tetragonal Ca$_2$OPo (space group P4/nmm)
functional: DFT (LDA)
minimum optical phonon frequency ω$_{min}$ at the Γ point (imaginary modes negative): 46.77 1/cm

orthorhombic Al$_3$GaN$_2$AsSb (space group Pmm2)
functional: DFT-HSE06
density of states N(E) averaged over approximately E$_F$ ± 0.4 eV: 0.113 states/eV per atom
Γ-point frequency of the computational cell's topmost phonon branch: 788.0 1/cm

Ti2SiO (space group R3m)
functional: N12
V/N: 12 Å^3/atom

In3Al2As2Bi3 (space group Imm2)
functional: r2SCAN+D3(BJ)
V/N: 31 Å^3/atom

LiZn2AlO4 (space group I-42m)
functional: DFT-PBEsol
static k value: 7

orthorhombic ZrNi$_5$ (space group Cmmm), +1.6% strain applied along the [010] axis
functional: DFT-r2SCAN
minimum optical phonon frequency ω$_{min}$ at the Γ point (imaginary modes negative): 136.4 1/cm

monoclinic Ca$_2$WS$_5$ (space group C2)
functional: DFT-HSE06
calculated energy band gap: 1.7 eV

dehydroxylated pyrophyllite (Al$_2$Si$_4$O$_{11}$), +0.75% strain applied along the [010] axis
functional: r2SCAN+D3(BJ)
V/N: 13 Å^3/atom
experiment: unstrained Al2Si4O11 (P-1): volume = 13.02 Å³/atom (diffraction)

trigonal Rb$_2$PdF$_6$ (space group P$\bar{3}$m1)
functional: r2SCAN+D3(BJ)
remark: without LO-TO splitting
maximum zone-center phonon frequency (no LO-TO splitting): 585 1/cm

monoclinic Ca$_2$SiF$_8$ (space group C2/m)
functional: SCAN+rVV10
calculated minimum direct energy gap: 8.074 eV

rhombohedral CsRbSn$_2$O$_3$ (space group R$\bar{3}$m), biaxial ε$_∥$ = -0.8%, (10$\bar{1}$0) plane
functional: DFT-PBEsol
strain energy: 0.542 meV per atom
average in-plane normal stress (+ tensile, − compressive): -0.450 GPa

tetragonal Ta$_2$VCu (space group P4$_2$/mmc)
functional: r2SCAN+D3(BJ)
V/N: 15 Å^3/atom

orthorhombic Sc$_2$Si$_3$ (space group Imm2)
functional: DFT-r2SCAN
ΔE$_f$: -0.6 eV per atom

BaHfAs2O8 (space group C2/m)
functional: SevenNet-0+D3(BJ) (machine-learned potential)
remark: without LO-TO splitting
maximum zone-center phonon frequency (no LO-TO splitting): 909 1/cm

tetragonal CsSrH$_2$F (space group P4/mmm), 1 GPa
functional: DFT (LDA)
minimum optical phonon frequency ω$_{min}$ at the Γ point (imaginary modes negative): 24.13 1/cm
ε$_∞$ (isotropic average): 3.243
isotropically averaged refractive index n(λ → ∞): 1.801
birefringence Δn (n$_e$ − n$_o$): -0.007

monoclinic Cu$_2$CdGeSeTe$_3$ (space group Cm)
functional: DFT-r2SCAN
V/N: 27 Å^3/atom